crystal, symmetry, case, method, remark, result, observed
K2TeS3, P21/c, "Sb substituting for Te, 1 in 4", GGA-PBEsol, -, calculated widest gap near the Fermi level 1.161 eV; calculated gap between filled and empty levels 0.164 eV, -
orthorhombic WMoS3Se, "Pmc21, #26", -, HISS, -, calculated widest gap near the Fermi level 1.572 eV; calculated gap between filled and empty levels 1.572 eV, -
KBH4, P42/nmc, -, DD-RSH-CAM, -, calculated widest gap near the Fermi level 9.975 eV; calculated gap between filled and empty levels 9.975 eV, -
CaZnTeO5, C2/c, "neutral Zn vacancy, 32-atom cell", r2SCAN+D3(BJ), -, calculated widest gap near the Fermi level 2.292 eV; calculated gap between filled and empty levels 0.000 eV, -
GaBP2, Pmc21, "neutral B vacancy, 32-atom cell", MS1, -, calculated widest gap near the Fermi level 0.371 eV; calculated gap between filled and empty levels 0.000 eV, -
Bi5SbS3Te6, -, atomically thin sheet, HSE12s, -, calculated widest gap near the Fermi level 1.081 eV; calculated gap between filled and empty levels 1.081 eV, -
monoclinic In5Ga2P2As5, "Cm, #8", -, HSE06 hybrid DFT, -, calculated widest gap near the Fermi level 0.438 eV; calculated gap between filled and empty levels 0.438 eV, -
orthorhombic GeSiO4, "Cmmm, #65", "point defect Br_O (next to 1 Ge and 2 Si), 1-in-16 replacement", MGGAC, "doubtful: the cells may be in different spin or electronic states, so their differences needn't come from the stated change", calculated widest gap near the Fermi level 2.642 eV; calculated gap between filled and empty levels 0.000 eV, -
RbAlC2O6, R-3, -, DD-RSH-CAM, -, calculated widest gap near the Fermi level 10.11 eV; calculated gap between filled and empty levels 10.11 eV, -
monoclinic barium pyrovanadate, "C2/m, #12", "point defect Y_Ba, 25% Y doping", LDA+U, -, calculated widest gap near the Fermi level 3.088 eV; calculated gap between filled and empty levels 0.023 eV, "undoped Ba2V2O7 (P-1): band gap 3.09 eV (powder, UV-visible absorption edge)"
low-pressure magnesium boron nitride, -, -, GW (G0W0 from r2SCAN), -, calculated widest gap near the Fermi level 3.064 eV; calculated gap between filled and empty levels 3.064 eV, -
rhombohedral CsAcSSe, "R3m, #160", "point defect Cu_i[0], supercell size: 28 atoms", HSE06 hybrid DFT, "doubtful: the k-mesh, or the interpolation on it, may be too coarse", calculated widest gap near the Fermi level 3.029 eV; net spin moment of the cell 1 μB; largest spin moment on one atom 0.029 μB, -